First-principles data

crystal & space group & method & result & experiment \\
\hline
Sr$_{2}$Mg$_{3}$O$_{5}$ & C2/m & r²SCAN & mass density 4.29 g/cc; ΔE vs. competing phases 79 meV/atom; cohesive energy (E$_{coh}$) 5.19 eV atom⁻¹ & - \\
YMgPd & P$\bar{6}$2m & r²SCAN & V/N 21.7 Å³/atom & - \\
BaTi$_{2}$O$_{4}$ & Fd$\bar{3}$m & a learned potential, on a structure that the potential relaxed and DFT didn't & V$_{MLIP}$ (MLIP-relaxed geometry, not DFT-relaxed) 14.01 Å³/atom; ΔE$_{f}$ with both energy and relaxation from an ML potential instead of DFT -2.957 eV atom⁻¹; MLIP energy above competing phases (MLIP-relaxed structure, no DFT relaxation) 289 meV/atom & - \\
La$_{4}$CoC$_{3}$ & Pm$\bar{3}$m & r²SCAN & computed electronic band gap 0.00 eV & - \\
Ga$_{6}$Bi & R$\bar{3}$m & r²SCAN & V/N 25.6 Å³/atom & - \\
BiCu$_{3}$SnS$_{4}$ & P$\bar{4}$2m & r2SCAN+rVV10 & mass density 5.44 g/cc; ΔE vs. competing phases 224 meV/atom; cohesive energy (E$_{coh}$) 3.58 eV atom⁻¹; DOS(E$_{F}$) 0.10 per eV per atom & - \\
petzite Ag3AuTe2 & - & HSE06 & computed electronic band gap 0.52 eV & band gap 0.58 eV (cubic petzite, powder, 300 K, UV-Vis-NIR diffuse reflectance) \\
CaY$_{2}$HfSe$_{6}$ & C2 & r²SCAN & mass density 5.05 g/cc; ΔE vs. competing phases 13 meV/atom; cohesive energy (E$_{coh}$) 5.20 eV atom⁻¹ & - \\
Ir$_{2}$Au$_{3}$ & P2$_{1}$/c & r²SCAN & V/N 16.3 Å³/atom & - \\
Cs$_{4}$(CN)Br$_{3}$ & R3m & diffusion Monte Carlo on cohesion (with LDA's fixed nodes, against r2SCAN) & DMC correction to E$_{coh}$ 0.12 eV atom⁻¹ & - \\
K4BN2Cl & P321 & r²SCAN & V/N 24.8 Å³/atom & - \\
Ca$_{2}$SnS$_{4}$ & Cmcm & r2SCAN+rVV10 & V/N 26.9 Å³/atom & - \\